Simulation summary

PBEsol gives a (001) film of MoFe2B4 (about 12 Å thick, with Co for the outermost Fe) a density of states within about 0.2 eV of the Fermi energy of 0.562 states/eV per atom, a spin polarisation near the Fermi level of -19.60 % and a max. atomic spin moment ms of 0.739 Bohr magnetons. SCAN gives Sn substituting for Bi in rhombohedral BiFeO3 (R3c) (1 in 6) a calculated largest eigenvalue gap in the neighborhood of the Fermi level of 1.012 eV and a calculated energy separation between the highest filled and lowest empty states of 0.000 eV. r2SCAN predicts that substitutional aluminum on the mercury site (AlHg) (site 3 of 3) in ordered HgSe0.4Te0.6 (Imm2) (10% Al-doped) has a calculated energy separation between the highest filled and lowest empty states of 0.000 eV. PBEsol gives the (11-20) surface of ScAlP2 (P3m1) (8.0 Å film) a γ_surf of 0.80 J m⁻². LDA (VWN) gives Pt2S2SeTe (P3m1) a density of states within about 0.4 eV of the Fermi energy of 0.267 states/eV per atom. PBE gives neutral titanium on the hafnium site (TiHf) in HfTiN (Pmn2_1) (supercell size: 24 atoms) an average outward breathing displacement of the defect's nearest neighbours of -0.052 Å and a maximum displacement of a host atom from its unrelaxed position of 0.066 Å. PBEsol predicts that ordered WGe0.5Si1.5 (Cmmm) has a density of states within about 0.4 eV of the Fermi energy of 0.160 states/eV per atom, a Hill shear modulus of 186.3 GPa and an E_Hill of 437.2 GPa. HSE06 predicts that a (10-10)-oriented surface of Sc2InN3 (P-3m1) (11.3 Å thick film) has a calculated band gap of 0.85 eV. MACE-MPA-0 (machine-learned potential) predicts that substitutional zinc on the indium site (ZnIn) in InBr (Cmcm) (1/12 substitution) (remark: doubtful: it relaxed to a cell whose proportions differ from the given one's by over 8%) has an energy of substitution of 1.03 eV. PBEsol gives substitutional tin on the aluminum site (SnAl) (site 3 of 3) in ordered Ga0.5Al1.5O3 (R3) (1/12 substitution) (remark: doubtful: it includes the strain energy of another functional's geometry) an energy of substitution of 7.20 eV. Experimentally, ZrO2 (tetragonal, P42/nmc) has a smallest direct gap of 5.87 eV (film, nanostructure, 5 nm layers in Al2O3 nanolaminate, Al2O3 absorption subtracted, optical transmission and reflection). HSE06@PBE predicts that ZrO2 (P42/nmc) has a calculated lowest direct bandgap of 6.206 eV. PET-OMAD-S (machine-learned potential) gives a (010)-oriented surface of Hf2CN (Pmmn) (6.9 Å thick film) a γ_surf of 1.76 J m⁻². As measured, bulk SiO2 (P42/mnm) has an optical gap of 8.75 eV (single crystal, 290 K, optical absorption threshold). HSEsol gives a (001)-oriented surface of low cristobalite (SiO2) (7.1 Å thick film) a calculated lowest direct bandgap of 5.250 eV. r2SCAN predicts that a neutral vacant antimony site (VSb) (site 6 of 8) in ordered In0.375Ga0.625Sb (Pm) (pure-element reservoirs, 32-atom supercell) (remark: doubtful: it includes the strain energy of another functional's geometry) has an E_f of 2.73 eV. LDA gives a (110)-oriented surface of KMnFeAs2 (Cmme) (4.9 Å thick film) an electron work function of 3.81 eV. PBE gives the (100) surface of Sr2ZrTiO6 (I4/m) (8.4 Å film) (remark: doubtful: it includes the strain energy of another functional's geometry) a γ_surf of 1.00 J m⁻². rev-vdW-DF2 gives a 2D form of BP (P6_3/mmc) (5-layer) a cleaving energy of 0.43 J m⁻². PBE predicts that Ta substituting for Nb in Nb (Im-3m) (1 in 32) has a density of states within about 0.4 eV of the Fermi energy of 1.396 states/eV per atom. PBEsol gives Na substituting for Ca in CaMgC2N4 (C2/m) (1 in 4) a lattice parameter a of 9.874 Å, a b of 3.401 Å, a lattice parameter c of 6.037 Å, a ⟨d⟩ from the doped site to its 6 NNs of 2.460 Å and a relative variation of the volume per atom of -0.543 %. HSE06 gives a neutral vacant nitrogen site (VN) (next to 1 Si) in ordered Sn1.5Si1.5N4 (P-6) (supercell size: 28 atoms) (remark: doubtful) a total spin moment ms of the cell of 0.250 Bohr magnetons and a max. atomic spin moment ms of 0.075 Bohr magnetons. In experiments on SrMgF4 (P21), the volume is 13.31 Å³/atom (298 K, diffraction). SevenNet-0 (machine-learned potential) predicts that SrMgF4 (P4/mmm) has an atomic volume of 13.5 A^3/atom. PBEsol gives ordered GaP0.8As0.2 (Cm) an atomic volume of 20.6 A^3/atom. HSE06@PBE gives a sheet of Al6TeSe3S2 a calculated band gap of 2.74 eV. MACE-MPA-0+D3(BJ) (machine-learned potential) gives Sc8InGaAl2N12 (P-1) an atomic volume of 10.7 A^3/atom. LDA predicts that a (11-20)-oriented surface of MoP (P-6m2) (9.6 Å thick film) has an electron work function of 4.80 eV. r2SCAN predicts that substitutional lead on the antimony site (PbSb) (4-fold site) in Ni2AuAlSb2 (R3m) (1/8 substitution) has a density of states within about 0.4 eV of the Fermi energy of 0.388 states/eV per atom. PBEsol predicts that ordered GaAs0.2Sb0.8 (Cm) has a formation energy of -0.15 eV atom⁻¹. Experiment gives Fe (Im-3m) a work function of 4.67 eV ((001) face). PBE gives a (001)-oriented surface of Fe (Fm-3m) (3.4 Å thick film) (remark: doubtful) an electron work function of 4.88 eV. PBE gives substitutional hydrogen on the oxygen site (HO) in antiperovskite Ca3SnO (Pm-3m) (1/7 substitution) a lattice parameter a of 4.866 Å, a ⟨d⟩ from the doped site to its 6 NNs of 2.538 Å and a relative variation of the volume per atom of 1.064 %. PBE predicts that a 2D form of Ga2BiSbTe6 has a mean nearest-neighbour distance of 2.791 Å, a separation of the outermost nuclei along the surface normal of 8.008 Å, a lattice parameter a of 4.191 Å, a b of 7.318 Å, an average distance between Bi and its 6 nearest neighbours of 3.173 Å and an average distance between Ga and its 6 nearest neighbours of 3.079 Å. WC predicts that the (010) surface of Hf2Ta3C5 (Immm) (4.5 Å film) (remark: doubtful) has a density of states within about 0.2 eV of the Fermi energy of 0.240 states/eV per atom. GFN1-xTB (tight binding) gives HfGeSi4N8 (Pm) (remark: doubtful) a CBM effective mass of 6.85 m0.